Re2CoGa in F-43m, on the lattice of Mn2CoGa; WC; net magnetic moment 0.38 μB/atom
Co2PdPt5 in I4/mmm, +1.2% uniaxial strain along [001]; r2SCAN; net magnetic moment 0.77 μB/atom
MoMn₂Al in Fm3̄m; r2SCAN+SOC (remark: doubtful); net magnetic moment 1.34 μB/atom
CaRhMnSi₂ in I4̄m2; PBEsol+SOC; net magnetic moment 0.49 μB/atom
BaIrSiO₆ in P312; PBEsol+SOC; net magnetic moment 0.12 μB/atom
Cu2SnGeO6 in Pmm2; r2SCAN+D3(BJ) (remark: not the ground state); net magnetic moment 0.20 μB/atom
MnPb2 in I4/mcm; PBEsol (remark: not the ground state); net magnetic moment 1.06 μB/atom
FeCo₂Ir₆ in P3̄1m; r2SCAN (remark: not the ground state); net magnetic moment 0.76 μB/atom
TiMnRhSn in F4̄3m, lattice parameters set to TiMnRhGe values; PBEsol; net magnetic moment 0.00 μB/atom
D019 Fe₃Sn in P6₃/mmc, (0001) in-plane biaxial strain of +2.4%, no out-of-plane cell relaxation; r2SCAN; net magnetic moment 2.04 μB/atom; vs measured: unstrained Fe3Sn (P63/mmc): saturation moment per atom = 1.7 μB (single crystal, 2 K, SQUID magnetometry)
TbAgTe₂ in P4̄2₁m, pressure: 1 GPa; HSEsol; net magnetic moment 0.00 μB/atom
MnIrPtAu in Pmmm; r2SCAN (remark: not the ground state); net magnetic moment 1.14 μB/atom
HfMnCoRh in F4̄3m; mBEEF; net magnetic moment 1.30 μB/atom
VNi₂Pd in P4/mmm; SCAN+rVV10; net magnetic moment 0.28 μB/atom
D03 Fe₃Ge; r2SCAN+rVV10; net magnetic moment 1.77 μB/atom; vs measured: saturation moment per atom = 1.323 μB (saturation magnetisation)
LaMnFePb2 in I-4m2; r2SCAN (remark: not the ground state); net magnetic moment 1.37 μB/atom
MnCo2Ge in Fm-3m, +1.6% uniaxial strain along [111], other dimensions held; r2SCAN; net magnetic moment 1.26 μB/atom; vs measured: unstrained MnCo2Ge (Heusler, Fm-3m): saturation moment per atom = 1.23 μB
VSe₂ in P6₃/mmc, lattice parameters set to VS₂ values; rVV10; net magnetic moment 0.26 μB/atom
FeB-type MnB in Pnma; PBEsol; net magnetic moment 0.87 μB/atom; vs measured: saturation moment per atom = 0.96 μB
MnFe₂Pt₃ in P2/m; rVV10+SOC (remark: not the ground state); net magnetic moment 1.66 μB/atom
Mn₂OSe in Fdd2; r2SCAN50; net magnetic moment 0.00 μB/atom
zircon GdVO₄; PBE0; net magnetic moment 1.17 μB/atom
OsHCl₆ in C2/m, pressure: 2 GPa; PBEsol; net magnetic moment 0.00 μB/atom
L21 Co₂FeAl, -0.75% [111] uniaxial strain; LDA; net magnetic moment 1.21 μB/atom; vs measured: unstrained Co2FeAl (Fm-3m): saturation moment per atom = 1.32 μB (low temperature compared to Tc, SQUID magnetometry)